Simulation summary

PBE run on NiCo3Fe4 (#139), +2.4% biaxial strain in the (100) plane finished: c lattice constant = 11.61 Å, ρ = 8.024 g/cm^3, average nearest-neighbor distance = 2.450 Å, shortest Co nearest-neighbour distance = 2.444 Å, maximum first-shell bond length around cobalt = 2.532 Å, (100) out-of-plane strain = -1.870 %
PBEsol run on infinite-layer CuCaO2, -3% biaxial strain in the (100) plane finished: c lattice constant = 3.059 Å, ρ = 5.094 g/cm^3, average nearest-neighbor distance = 2.015 Å, shortest Ca nearest-neighbour distance = 2.404 Å, maximum first-shell bond length around calcium = 2.477 Å, (100) out-of-plane strain = 1.896 % [expt.: unstrained CuCaO2 (tetragonal, P4/mmm): a = 3.85, c = 3.16 Å]
r²SCAN run on MgSiO3 (Pmn21), at 2 GPa (remark: doubtful) finished: c lattice constant = 9.593 Å
PBEsol run on FeHfGe (#189), -3% biaxial strain in the (10-10) plane finished: c lattice constant = 3.574 Å, ρ = 11.94 g/cm^3, average nearest-neighbor distance = 2.471 Å, shortest Fe nearest-neighbour distance = 2.342 Å, maximum first-shell bond length around iron = 2.975 Å, (10-10) out-of-plane strain = 2.923 % [expt.: unstrained FeHfGe (ZrNiAl type, P-62m): a = 6.558, c = 3.721 Å (X-ray diffraction)]
PBEsol run on SnCs2GeI6 (#83), -1% uniaxial strain along [100] finished: c lattice constant = 6.111 Å, ρ = 4.737 g/cm^3, average nearest-neighbor distance = 3.160 Å, shortest Ge nearest-neighbour distance = 2.924 Å, maximum first-shell bond length around germanium = 3.055 Å, average transverse strain = 0.324 %
PBE run on PZT 50/50 (#25) (remark: doubtful) finished: c lattice constant = 4.452 Å
PBE run on tetragonal PbTiO3 (P4mm), +2.4% biaxial strain in the (100) plane finished: c lattice constant = 4.866 Å, ρ = 6.977 g/cm^3, average nearest-neighbor distance = 1.990 Å, shortest Pb nearest-neighbour distance = 2.473 Å, maximum first-shell bond length around lead = 2.492 Å, (100) out-of-plane strain = -1.673 % [expt.: unstrained PbTiO3 (P4mm): density 7.9 g/cm³ (single crystal); unstrained PbTiO3 (tetragonal perovskite, P4mm): a = 3.896, c = 4.144 Å (298 K)]
PBE run on SnTiCaSrO6 (#82), -1.5% biaxial strain in the (100) plane finished: c lattice constant = 7.948 Å, ρ = 5.255 g/cm^3, average nearest-neighbor distance = 2.076 Å, shortest Sr nearest-neighbour distance = 2.571 Å, maximum first-shell bond length around strontium = 3.079 Å, (100) out-of-plane strain = 1.198 %
PBEsol run on Cs2SbCl6 (#141), -3% biaxial strain in the (100) plane finished: c lattice constant = 20.01 Å, ρ = 3.741 g/cm^3, average nearest-neighbor distance = 2.739 Å, shortest Cs nearest-neighbour distance = 3.514 Å, maximum first-shell bond length around cesium = 3.709 Å, (100) out-of-plane strain = 2.589 % [expt.: unstrained Cs2SbCl6 (I41/amd): a = 10.465, c = 21.009 Å (powder neutron diffraction)]
r²SCAN run on Mn3TeO6 (R-3), -1.5% biaxial strain in the (11-20) plane (remark: not the ground state) finished: c lattice constant = 10.51 Å, ρ = 5.417 g/cm^3, average nearest-neighbor distance = 1.973 Å, shortest Mn nearest-neighbour distance = 2.070 Å, maximum first-shell bond length around manganese = 2.379 Å, (11-20) out-of-plane strain = 1.443 % [expt.: unstrained Mn3TeO6 (Mg3TeO6 type, R-3): a = 8.875, c = 10.68 Å (X-ray diffraction), density 5.19 g/cm³ (pycnometry)]
PBEsol run on Ga4InP3As2 (#160), -2% biaxial strain in the (10-10) plane finished: c lattice constant = 47.72 Å, ρ = 4.906 g/cm^3, average nearest-neighbor distance = 2.362 Å, shortest P nearest-neighbour distance = 2.314 Å, maximum first-shell bond length around phosphorus = 2.469 Å, (10-10) out-of-plane strain = 1.325 %
PBE+D3(BJ) run on AlB2N2P (#187), at 1 GPa (remark: doubtful) finished: c lattice constant = 19.38 Å, relative volume variation = -3.584 %
PBEsol run on InScYN3 (#156), -0.8% biaxial strain in the (10-10) plane finished: c lattice constant = 7.886 Å, ρ = 6.424 g/cm^3, average nearest-neighbor distance = 2.292 Å, shortest In nearest-neighbour distance = 2.310 Å, maximum first-shell bond length around indium = 2.370 Å, (10-10) out-of-plane strain = 0.504 %
PBEsol run on Ru6NbTa (#123), -1.5% biaxial strain in the (100) plane finished: c lattice constant = 7.563 Å, ρ = 12.96 g/cm^3, average nearest-neighbor distance = 2.681 Å, shortest Ru nearest-neighbour distance = 2.680 Å, maximum first-shell bond length around ruthenium = 2.731 Å, (100) out-of-plane strain = 1.626 %
PBEsol run on Zn6MoV (#123), +0.8% biaxial strain in the (100) plane finished: c lattice constant = 7.632 Å, ρ = 8.246 g/cm^3, average nearest-neighbor distance = 2.653 Å, shortest V nearest-neighbour distance = 2.648 Å, maximum first-shell bond length around vanadium = 2.670 Å, (100) out-of-plane strain = -0.734 %
PBE run on rhombohedral potassium hexafluoroarsenate, +3% uniaxial strain along [11-20] finished: c lattice constant = 7.376 Å, ρ = 3.030 g/cm^3, average nearest-neighbor distance = 1.914 Å, shortest F nearest-neighbour distance = 1.776 Å, maximum first-shell bond length around fluorine = 1.777 Å, average transverse strain = -0.794 % [expt.: unstrained KAsF6 (R-3): a = 7.348, c = 7.274 Å (291 K, diffraction)]
PBEsol run on silica (#180), +0.75% biaxial strain in the (10-10) plane finished: c lattice constant = 5.604 Å, ρ = 2.388 g/cm^3, average nearest-neighbor distance = 1.619 Å, shortest O nearest-neighbour distance = 1.618 Å, maximum first-shell bond length around oxygen = 1.621 Å, (10-10) out-of-plane strain = -0.791 % [expt.: unstrained SiO2 (high quartz, P6222): c = 5.45 Å (high-temperature form); unstrained SiO2 (β-quartz, P6222): density 2.53 g/cm³ (high-temperature phase)]
PBE run on AlNi2Sb (#99), -1.5% biaxial strain in the (100) plane finished: c lattice constant = 5.040 Å, ρ = 7.404 g/cm^3, average nearest-neighbor distance = 2.439 Å, shortest Al nearest-neighbour distance = 2.380 Å, maximum first-shell bond length around aluminum = 2.980 Å, (100) out-of-plane strain = 2.466 %
PBEsol run on tetragonal BTO (#99), +3% biaxial strain in the (100) plane finished: c lattice constant = 4.182 Å, ρ = 5.840 g/cm^3, average nearest-neighbor distance = 2.081 Å, shortest Ti nearest-neighbour distance = 1.807 Å, maximum first-shell bond length around titanium = 2.375 Å, (100) out-of-plane strain = -1.974 % [expt.: unstrained BaTiO3 (tetragonal perovskite, P4mm): a = 3.99, c = 4.04 Å; unstrained BaTiO3 (tetragonal, P4mm): density 6.02 g/cm³ (calculated from crystal structure)]
PBE run on Pt2GeSi (#123), at 8 GPa (remark: doubtful) finished: c lattice constant = 6.778 Å
PBE run on Pb3CuZr5 (#193), +0.5% biaxial strain in the (10-10) plane finished: c lattice constant = 5.985 Å, ρ = 9.459 g/cm^3, average nearest-neighbor distance = 2.870 Å, shortest Pb nearest-neighbour distance = 2.990 Å, maximum first-shell bond length around lead = 3.730 Å, (10-10) out-of-plane strain = -0.315 %
PBEsol run on Pt6GeSi2 (#157) (remark: doubtful: the cell's symmetry or starting geometry may have kept it from a lower structure) finished: c lattice constant = 3.492 Å, ρ = 16.37 g/cm^3, average nearest-neighbor distance = 2.428 Å, shortest Si nearest-neighbour distance = 2.358 Å, maximum first-shell bond length around silicon = 2.358 Å
PBEsol run on AlInS3 (#194), +0.5% uniaxial strain along [11-20] finished: c lattice constant = 15.20 Å, ρ = 3.867 g/cm^3, average nearest-neighbor distance = 2.414 Å, shortest S nearest-neighbour distance = 2.272 Å, maximum first-shell bond length around sulfur = 2.653 Å, average transverse strain = -0.191 %
PBE run on AuK5CSe (#160) (remark: doubtful) finished: c lattice constant = 38.14 Å
rev-vdW-DF2 run on BiTaTe4 (P-6m2), -2.25% uniaxial strain along [11-20] finished: c lattice constant = 14.76 Å, ρ = 8.402 g/cm^3, average nearest-neighbor distance = 2.971 Å, shortest Bi nearest-neighbour distance = 3.133 Å, maximum first-shell bond length around bismuth = 3.157 Å, average transverse strain = 0.568 %
r²SCAN run on hafnium silicate (#187), -1% biaxial strain in the (10-10) plane finished: c lattice constant = 9.317 Å, ρ = 3.291 g/cm^3, average nearest-neighbor distance = 1.690 Å, shortest O nearest-neighbour distance = 1.603 Å, maximum first-shell bond length around oxygen = 1.926 Å, (10-10) out-of-plane strain = 1.301 % [expt.: unstrained HfSiO4 (phase not stated): density 6.97 g/cm³]
PBEsol run on TiNbGe2 (Amm2) (remark: doubtful) finished: c lattice constant = 5.034 Å
PBE run on Co4GeSi3 (R3), +2% uniaxial strain along [1-100] finished: c lattice constant = 7.778 Å, ρ = 7.133 g/cm^3, average nearest-neighbor distance = 2.336 Å, shortest Si nearest-neighbour distance = 2.321 Å, maximum first-shell bond length around silicon = 2.834 Å, average transverse strain = -0.541 %
PBEsol run on SnTiSr2O6 (#123), +0.5% uniaxial strain along [100] finished: c lattice constant = 3.990 Å, ρ = 5.745 g/cm^3, average nearest-neighbor distance = 2.130 Å, shortest Sr nearest-neighbour distance = 2.807 Å, maximum first-shell bond length around strontium = 2.825 Å, average transverse strain = -0.127 %
PBEsol run on NiPdGeSi (#99), -1.6% biaxial strain in the (100) plane finished: c lattice constant = 4.851 Å, ρ = 8.274 g/cm^3, average nearest-neighbor distance = 2.344 Å, shortest Ge nearest-neighbour distance = 2.343 Å, maximum first-shell bond length around germanium = 2.801 Å, (100) out-of-plane strain = 2.504 %
PBE+D3(BJ) run on Sn2S2SeTe (#156) (remark: doubtful) finished: c lattice constant = 12.16 Å
PBEsol run on PbMgLi2 (#194), +1.2% biaxial strain in the (10-10) plane finished: c lattice constant = 8.746 Å, ρ = 4.518 g/cm^3, average nearest-neighbor distance = 2.853 Å, shortest Pb nearest-neighbour distance = 2.809 Å, maximum first-shell bond length around lead = 3.201 Å, (10-10) out-of-plane strain = -0.379 %